Calculated properties

| Compound | Symmetry | System | Method | Result | measured |
|---|---|---|---|---|---|
| monoclinic GeSi7 | Pm | +1.5% shear deformation between [010] and [100] | PET-OMat-S (machine-learned potential) | energy relative to the unstrained cell 0.731 meV/atom; shear stress 0.757 GPa | - |
| HfTiN2 | P4/mmm | - | PBEsol | elastic constant C13 110.7 GPa; elastic constant C33 655.9 GPa; elastic constant C44 143.6 GPa; Poisson's ratio (Hill average) 0.238; longitudinal speed of sound in a polycrystal 7.283 km/s; transverse speed of sound in a polycrystal 4.268 km/s | - |
| trigonal Ga4N2PAs | P3m1 | uniaxial strain ε = +2.25% along [0001] | r2SCAN | density of states within about 0.2 eV of the Fermi level 0.075 states/eV per atom | - |
| trigonal NbSbBr | P3m1 | - | PBE+D3(BJ) | density of states within about 0.2 eV of the Fermi level 0.664 states/eV per atom; mean Fermi velocity 3.599 10⁵ m/s | - |
| Ti3C2Si | P63/mmc | - | PBEsol | density of states within about 0.4 eV of the Fermi level 0.302 states/eV per atom | - |
| ScTiGa2O6 | R3 | - | PBEsol | magnetic moment 0.1 μB/atom | - |
| Nd2O3 | P-3m1 | +0.5% biaxial strain in the (0001) plane | PET-OMat-S (machine-learned potential) | volume 16 Å³/atom | unstrained Nd2O3 (P321): volume = 15.35 Å³/atom (diffraction) |
| Ba3RhSbO7 | I4mm | - | PBEsol | density 6.923 g/cm³; mean distance to the nearest neighbour 2.174 Å; lattice constant a 4.070 Å; lattice constant c 21.68 Å; mean distance from the Sb site to its 6 nearest neighbours 2.021 Å | - |